Simulation summary

We ran DFT-PBEsol on TaNbC2 [R3m] (remark: doubtful) and found that its electron-phonon resistivity at 300 K is 35 μΩ-cm.

When AgPt2Zn2Ga2 [R-3m] is calculated with DFT-PBEsol, the electron-phonon resistivity at 300 K is 11 μΩ-cm.

We ran DFT-r2SCAN on face-centered cubic platinum and found that its electron-phonon resistivity at 300 K is 10 μΩ-cm. Measurements on it find a resistivity of 9.8 μΩ cm (fcc, 273 K).

When orthorhombic NbMo$_{2}$Si$_{6}$ (niobium molybdenum silicide) [C222] is calculated with DFT-PBEsol, the electron-phonon resistivity at 300 K is 39 μΩ-cm.

When tetragonal intermetallic AgAl$_{5}$ [P4/mmm] is calculated with DFT-r2SCAN, the electron-phonon resistivity at 300 K is 5 μΩ-cm.

When hexagonal YCuP (yttrium copper phosphide) [P$\bar{6}$m2] is calculated with DFT-r2SCAN, the electron-phonon resistivity at 300 K is 32 μΩ-cm.

When Ca2PtN2 [I4/mmm] is calculated with DFT-r2SCAN, the electron-phonon resistivity at 300 K is 34 μΩ-cm.

We ran DFT-r2SCAN on ZrIn2Si [I4/mmm] and found that its electron-phonon resistivity at 300 K is 30 μΩ-cm.

When tetragonal NiAuTe (nickel gold telluride) [P4/nmm] is calculated with DFT-PBEsol, the electron-phonon resistivity at 300 K is 40 μΩ-cm.

We ran DFT-PBEsol on orthorhombic Ti$_{2}$HfN$_{3}$ (titanium hafnium nitride) [Immm] and found that its electron-phonon resistivity at 300 K is 19 μΩ-cm.

We ran DFT-PBEsol on NbAl7 [P2/m] and found that its electron-phonon resistivity at 300 K is 18 μΩ-cm.

We ran DFT-PBEsol on trigonal Ta$_{4}$V$_{2}$C$_{3}$ (tantalum vanadium carbide) [P3m1] and found that its electron-phonon resistivity at 300 K is 28 μΩ-cm.

We ran DFT-r2SCAN on rhombohedral Ti$_{2}$NP [R3m] (remark: doubtful) and found that its electron-phonon resistivity at 300 K is 23 μΩ-cm.

We ran DFT-r2SCAN on Sc2PdCuAl4 [Amm2] and found that its electron-phonon resistivity at 300 K is 23 μΩ-cm.

When La2OCl [R-3m] is calculated with DFT-r2SCAN, the electron-phonon resistivity at 300 K is 50 μΩ-cm.

We ran DFT-PBEsol on orthorhombic TaNbCN [Pmm2] (constrained to the TaWCN lattice) and found that its electron-phonon resistivity at 300 K is 17 μΩ-cm.

We ran DFT-PBEsol on LaNi4Ga [Cmmm] and found that its electron-phonon resistivity at 300 K is 18 μΩ-cm.

We ran DFT-PBEsol on rhombohedral Sc$_{2}$SeP [R3m] and found that its electron-phonon resistivity at 300 K is 29 μΩ-cm.

When kotulskite (palladium monotelluride) (under biaxial strain of +2.4% in the (10$\bar{1}$0) plane) is calculated with DFT-r2SCAN, the electron-phonon resistivity at 300 K is 31 μΩ-cm. As measured, unstrained PdTe (NiAs-type hexagonal, P63/mmc) has a resistivity of 61.7 μΩ cm (single crystal, 300 K, four-probe resistivity).

When cubic K$_{2}$TiTaO$_{6}$ (potassium titanium tantalum oxide) [Fm$\bar{3}$m] is calculated with DFT-PBEsol, the electron-phonon resistivity at 300 K is 45 μΩ-cm.

When cubic intermetallic ScNi$_{4}$Cd [F$\bar{4}$3m] is calculated with DFT-r2SCAN, the electron-phonon resistivity at 300 K is 12 μΩ-cm.

When trigonal BaScZn$_{2}$Ge$_{2}$ (barium scandium zinc germanide) [P$\bar{3}$m1] is calculated with DFT-r2SCAN, the electron-phonon resistivity at 300 K is 84 μΩ-cm.

When hexagonal CaZrB$_{4}$ (calcium zirconium boride) [P6/mmm] is calculated with DFT-PBEsol, the electron-phonon resistivity at 300 K is 15 μΩ-cm.

We ran DFT-r2SCAN on rhombohedral intermetallic BaMgAg$_{2}$ [R$\bar{3}$m] and found that its electron-phonon resistivity at 300 K is 16 μΩ-cm.

We ran DFT-r2SCAN on orthorhombic ZrTaSi$_{2}$ (zirconium tantalum silicide) [Pmc2$_{1}$] and found that its electron-phonon resistivity at 300 K is 31 μΩ-cm.

We ran DFT-r2SCAN on HfZrTi2Si4 [Pm] and found that its electron-phonon resistivity at 300 K is 22 μΩ-cm.

When rhombohedral intermetallic BaRh$_{2}$Sn [R$\bar{3}$m] is calculated with DFT-r2SCAN, the electron-phonon resistivity at 300 K is 39 μΩ-cm.

We ran DFT-r2SCAN on hexagonal Sr$_{3}$ZnMg$_{3}$Si$_{2}$ (strontium zinc magnesium silicide) [P$\bar{6}$2m] (constrained to the Sr$_{3}$ZnAl$_{3}$Si$_{2}$ lattice) and found that its electron-phonon resistivity at 300 K is 59 μΩ-cm.

When tetragonal intermetallic HfScCu [I4mm] is calculated with DFT-r2SCAN (remark: doubtful), the electron-phonon resistivity at 300 K is 147 μΩ-cm.

We ran DFT-r2SCAN on rhombohedral TiTa$_{3}$V$_{2}$N$_{6}$ (titanium tantalum vanadium nitride) [R32] and found that its electron-phonon resistivity at 300 K is 46 μΩ-cm.

When NbCo2B2 [I4/mmm] is calculated with DFT-PBEsol, the electron-phonon resistivity at 300 K is 13 μΩ-cm.

We ran DFT-PBEsol on Ta2P3 [P-6m2] (on the lattice of Mo2P3) and found that its electron-phonon resistivity at 300 K is 48 μΩ-cm.